DFT results

In the lab, unstrained GeBi2Te4 (R-3m) shows a volume of 29.61 Å³/atom (diffraction).
Task: estimate the rVV10 result for GeBi₂Te₄ (R3̄m, No. 166) (uniaxial strain ε = -3.6% along [11̄00]).
Answer: volume 33 Å³ per atom

Q: What does PET-OMat-S (machine-learned potential) give for ZnSbSe (Pmn21) (remark: doubtful: it relaxed to a cell whose proportions differ from the given one's by over 8%)?
A: The shear modulus (Hill average) is 12.44 GPa, the Young's modulus (Hill average) is 34.43 GPa, the Poisson's ratio (Hill average) is 0.384, the longitudinal speed of sound in a polycrystal is 3.278 km/s, the transverse speed of sound in a polycrystal is 1.424 km/s and the elastic Debye temperature is 166.0 K.

Q: What does SCAN give for Ca2BiSb2 (Immm) (+2.4% biaxial strain in the (100) plane)?
A: The density of states within about 0.2 eV of the Fermi level is 0.420 states/eV per atom.

Q: What does r2SCAN+D3(BJ) give for Zr₂N₂O (C2/m, No. 12)?
A: The volume is 15 Å³ per atom.

Q: What does DFT (PBEsol) give for CdZn₃SeTe₃ (R3m, No. 160) (at p = 8 GPa)?
A: The volume is 25 Å³ per atom.

Q: What does DFT (r2SCAN) give for CsScGeBr6 (P312) (+1.5% shear strain between [11-20] and [0001]) (remark: without LO-TO splitting)?
A: The highest zone-center phonon is 253 cm⁻¹.

Task: estimate the hybrid DFT (HSE06) result for Ba₂TcH₇ (Cm, No. 8) (+2.25% [001]/[010] shear strain) (remark: without LO-TO splitting).
Answer: highest zone-center phonon 1953 cm⁻¹

Q: What does LDA (VWN) give for ordered Sc₂In₀.₅Al₀.₅ (P6̄m2, No. 187) (+1.5% [0001]/[11̄00] shear strain)?
A: The density of states within about 0.2 eV of the Fermi level is 1.425 states/eV per atom.

Task: estimate the DFT (PBEsol) result for ScNb₂B₆ (P6/mmm, No. 191).
Answer: bulk modulus 271 GPa

Task: estimate the DFT (PBEsol) result for RuMo₃CN (Imm2, No. 44) (remark: without LO-TO splitting).
Answer: highest zone-center phonon 677 cm⁻¹

Task: estimate the DFT (PBEsol) result for CoIn4 (Pm-3m).
Answer: lowest optical phonon at the zone centre (negative if imaginary) 35.74 cm⁻¹, electron-phonon coupling constant λ 0.585 and electrons' mean free path at 300 K 5.258 nm

Q: What does r2SCAN+rVV10 give for Zr₂GeSnO₈ (I4̄, No. 82) (remark: doubtful)?
A: The hole mass (harmonic mean over directions) is 3.243 m_e.

Q: What does hybrid DFT (HSE06) give for In₂Ga₂AlSb₅ (Imm2, No. 44)?
A: The computed smallest direct gap is 0.695 eV.

Q: What does PET-OMat-S (machine-learned potential) give for LaRhAl₄Si₂ (P4/mmm, No. 123)?
A: The formation energy is -0.6 eV per atom.

Task: estimate the hybrid DFT (HSE06) result for GeSi2 (Imma) (at 4 GPa).
Answer: computed band gap 1.0 eV

Task: estimate the DFT (PBEsol) result for Y₂PdAg (P4/mmm, No. 123).
Answer: density 7.440 g/cm³, mean distance to the nearest neighbour 3.031 Å, lattice constant a 3.518 Å, lattice constant c 7.072 Å and mean distance from the Y site to its 14 nearest neighbours 3.254 Å

Task: estimate the RS-DDH result for Zn4InGaO7 (P63/mmc) (+3% uniaxial strain along [1-100], other dimensions held).
Answer: computed smallest direct gap 3.255 eV

Task: estimate the DFT (r2SCAN) result for Mg₂CdHgZn₂Te₆ (P2, No. 3) (+2.4% (001) biaxial strain).
Answer: energy relative to the unstrained cell 8.536 meV/atom and mean in-plane stress, positive in tension 1.897 GPa

Q: What does PET-OMAD-S (machine-learned potential) give for TlLiCu2Br4 (I222)?
A: The lowest optical phonon at the zone centre (negative if imaginary) is 15.24 cm⁻¹.

Task: estimate the DFT (r2SCAN) result for TiMo₂Se₆ (P3m1, No. 156) (-1.5% (0001) biaxial strain).
Answer: density of states within about 0.2 eV of the Fermi level 0.128 states/eV per atom

Task: estimate the DFT (r2SCAN) result for Cd₂SrO₃ (P3̄m1, No. 164).
Answer: shear modulus (Hill average) 48.34 GPa, Young's modulus (Hill average) 128.6 GPa, elastic constant C11 194.9 GPa, elastic constant C12 100.3 GPa and elastic constant C13 89.35 GPa

Q: What does DFT (r2SCAN) give for ScAlN2 (R-3m) (+3% biaxial strain in the (0001) plane, other dimensions held)?
A: The energy relative to the unstrained cell is 31.16 meV/atom and the mean in-plane stress, positive in tension is 16.20 GPa.

Task: estimate the SevenNet-0+D3(BJ) (machine-learned potential) result for Sc2YAl2N5 (R3m).
Answer: shear modulus (Hill average) 93.64 GPa, Young's modulus (Hill average) 248.7 GPa, elastic constant C11 349.8 GPa, elastic constant C12 203.1 GPa, elastic constant C13 152.9 GPa and elastic constant C33 457.1 GPa

Q: What does DFT (PBEsol) give for K₂TeBr₄I₂ (I4/m, No. 87) (+1.5% (001) biaxial strain)?
A: The lowest optical phonon at the zone centre (negative if imaginary) is 16.43 cm⁻¹, the mean electronic relative permittivity is 4.589, the long-wavelength refractive index (mean over directions) is 2.142 and the birefringence (extraordinary less ordinary index) is 0.202.